Computed values

## orthorhombic AgCNS in Pnnm, -3% biaxial strain in the (001) plane
GGA-PBEsol results
volume per atom: 19 Å3/atom
lab value: unstrained AgCNS (Pnnm): volume 20.16 Å³/atom (diffraction)

## silver fluoride in No. 194, +2.4% isotropic strain within the (0001) plane
LAK results
volume per atom: 15 Å3/atom
lab value: unstrained AgF (Fm-3m): volume 14.89 Å³/atom (diffraction)

## thortveitite-type scandium pyrogermanate in No. 12, -0.75% isotropic strain within the (100) plane
GGA-PBEsol results
volume per atom: 12 Å3/atom

## Ag$_{3}$Pt$_{4}$ in No. 139
EAM (force field) results
volume per atom: 16 Å3/atom

## anatase-type zirconia, external pressure of 8 GPa
SCAN results
volume per atom: 14 Å3/atom
lab value: ZrO2 (P21/c) at ambient pressure: volume 11.88 Å³/atom (diffraction)

## In$_{2}$Pt$_{2}$Sr in No. 139
MS-B86bl results
volume per atom: 23 Å3/atom

## Pd$_{2}$B in No. 194
rMS-RPBEl results
volume per atom: 12 Å3/atom
lab value: Pd2B (Pnnm): volume 12.47 Å³/atom (diffraction)

## Cu$_{4}$Ca$_{2}$Te$_{3}$Se in No. 8, external pressure of 6 GPa
rev-vdW-DF2 results
volume per atom: 21 Å3/atom